DFT results

Q: What does MACE-MPA-0 (machine-learned potential) give for Al2 La1 Nb1 O7 (space group #63) (remark: without LO-TO splitting)?
A: The maximum zone-center phonon frequency (no LO-TO splitting) is 845 cm^-1.

Task: estimate the PBE result for MgCdS2 (space group R-3m) (at 8 GPa).
Answer: lowest zone-center optical phonon frequency (negative if imaginary) 134.3 cm^-1

Task: estimate the MACE-MPA-0 (machine-learned potential) result for PbAu2Se4 (space group I41/a).
Answer: shear modulus (VRH average) 8.22 GPa, modulus of elasticity (Hill average) 23.01 GPa, elastic constant C11 40.72 GPa, elastic constant C12 26.21 GPa, elastic constant C13 42.59 GPa and elastic constant C33 96.80 GPa

Task: estimate the RPBE result for B1 AgCl (+1.12% shear strain between [110] and [001]).
Answer: calculated lowest direct band-gap energy E_dir 3.002 eV
Experiment gives unstrained AgCl (Fm-3m) a smallest direct gap of 5.1 eV (roughly, at an unstated temperature, from the absorption edge).